Calculated properties

F1 Li1 [Fm-3m], pressurized to 10 GPa; PET-OMAD-S (machine-learned potential); K<sub>0</sub> 113 GPa [lab value: F1 Li1 (Fm-3m) at ambient pressure: bulk modulus = 66.51 GPa (298 K, isothermal)]
Cd3 Hg1 S4 [P-43m]; PET-OMAD-S (machine-learned potential); K<sub>0</sub> 60 GPa
Ga2 Li1 [Fm-3m], fixed AuGa<sub>2</sub> cell; DFT (PBEsol); K<sub>0</sub> 24 GPa
La1 Se1 [Fm-3m], fixed LaSb cell; DFT-LDA; K<sub>0</sub> 28 GPa
Au1 In1 O2 [P6<sub>3</sub>/mmc]; DFT (PBEsol); K<sub>0</sub> 136 GPa
rock-salt ZrN [Fm-3m]; DFT (PBEsol); K<sub>0</sub> 270 GPa [lab value: bulk modulus = 248 GPa]
dolomite CaMgC<sub>2</sub>O<sub>6</sub> [R-3]; PET-OMAD-S (machine-learned potential); K<sub>0</sub> 93 GPa [lab value: bulk modulus = 94.8 GPa (Voigt-Reuss-Hill average of ultrasonic constants)]
Au1 La1 Sb2 [P4/nmm]; DFT (PBEsol); K<sub>0</sub> 75 GPa